Calculated properties

Sr2TeBr2 (space group R-3m), sheet, 3 layers
functional: HSEsol+SOC
electron affinity: 2.8 eV

CaLaS2(110) (space group P4/mmm), 17.2 Å film
functional: optB88-vdW
DOS within ~0.2 eV of EF: 0.280 states/eV per atom

IrCu3 (space group P63/mmc)
functional: TASK
calculated bandgap energy: 0.0 eV

BaRuV2O8(10-10) (space group P-3m1), 14.3 Å film
functional: HISS
remark: doubtful: this k-mesh is coarse for a metal
WF: 5.2 eV

RhPt8Al2(001) (space group C2/m), 11.8 Å film
functional: r2SCAN meta-GGA
WF: 4.8 eV

RhSbO4 (space group P21/c)
functional: r2SCAN meta-GGA
average electron effective mass: 0.99 m₀

Y3Ir2AgIn3 (space group P31m), Pd substituting for Ir, 1 in 6
functional: HSE06 hybrid DFT
remark: doubtful: it includes the strain energy of another functional's geometry
substitution energy E_sub: -0.7 eV

Sc3Ti3Zn7 (space group R3m)
functional: r2SCAN meta-GGA
remark: doubtful
enthalpy of formation: -0.2 eV atom⁻¹

LaSO (space group Cmce), (110) surface, 8.0 Å film
functional: HSE06@PBE
calculated bandgap energy: 3.0 eV
measured: bulk LaSO (Cmce): band gap = 2.56 eV (powder, diffuse reflectance)

W3Se4STe (space group Cm)
functional: PET-OMat-S+D3(BJ) (machine-learned potential)
Hill-averaged shear modulus GH: 33.36 GPa
polycrystalline Young's modulus (Hill): 83.54 GPa
maximum zone-centre phonon frequency ω_max of the modelled cell: 388.9 cm^-1
ΔE_mix vs. Cm W3Se5Te and Cm W3S5Te: -2.472 meV per atom
ν_VRH: 0.252

WSe6ICl6 (space group P-1), point defect P_Se (site 3 of 3), 1 in 12
functional: r2SCAN+D3(BJ)
lattice parameter a: 6.786 Å
cell length b: 7.393 Å
c-axis lattice parameter: 8.043 Å
average of the 2 shortest interatomic distances from the doping site: 2.259 Å
change in cell volume per atom: 1.858 %

alpha-RbN3 (space group I4/mcm)
functional: r2SCAN meta-GGA
Hill-averaged shear modulus GH: 11.33 GPa
polycrystalline Young's modulus (Hill): 29.17 GPa
stiffness matrix element C11: 40.25 GPa
stiffness matrix element C12: 17.62 GPa
stiffness matrix element C13: 14.91 GPa
stiffness matrix element C33: 32.26 GPa

Ba6Ni5O15 (space group R32), point defect Lu_Ba (8-fold site), 1 in 6
functional: PBEsol+U
net μ_spin per cell: 5 μ_B
highest spin moment of any atom: 1.950 μ_B

Ru3Ir(100) (space group Pmmn), 8.5 Å film
functional: DFT (PBEsol)
surface energy γ: 3.0 J/m2

SrLaZn2Si2 (space group P-3m1)
functional: HISS
DOS within ~0.2 eV of EF: 0.313 states/eV per atom

Mg2NiCu3 (space group R-3m), point defect Ca_Mg, 1 in 8
functional: r2SCAN meta-GGA
substitution energy E_sub: 0.0 eV

Li8SrCaBi4 (space group P2/m)
functional: DFT (PBEsol)
strong optical absorption onset E_onset at 10 μm⁻¹: 1.668 eV
reflectivity R(λ = 589 nm): 49.47 %
optical constant n at 589 nm: 4.626
589 nm extinction coefficient: 2.228
optical constant n at 193 nm: 0.756
193 nm extinction coefficient: 1.705

Ba2InPbP (space group P21/m), (010) surface, 4.7 Å film
functional: HSE06 hybrid DFT
remark: doubtful: this k-mesh is coarse for a metal
IP: 2.5 eV

Y3Sc3IrTe2 (space group P31m), neutral point defect V_Sc, 27-atom cell, from the pure elements
functional: HSE06 hybrid DFT
remark: doubtful: it includes the strain energy of another functional's geometry
E_form: 1.5 eV

Ba3ScTi2O9 (space group P-3m1), neutral point defect V_O (next to 1 Sc and 1 Ti), 30-atom cell
functional: r2SCAN meta-GGA
remark: doubtful
net μ_spin per cell: 0.000 μ_B

ScZrRuAg (space group P4mm), (110) surface, 6.7 Å film
functional: r2SCAN meta-GGA
surface energy γ: 1.5 J/m2

Ga3Al3PAs5 (space group P1), neutral point defect V_As (site 1 of 5), 24-atom cell, from the pure elements
functional: AM05
remark: doubtful: it includes the strain energy of another functional's geometry
E_form: 3.2 eV

RhAuCuZn(110) (space group F-43m), 10.6 Å film
functional: DFT-LDA
remark: doubtful: it includes the strain energy of another functional's geometry
surface energy γ: 1.8 J/m2

ScAg3Zn8 (space group P3m1)
functional: PET-OMat-S (machine-learned potential)
average volume per atom: 16 Å^3/atom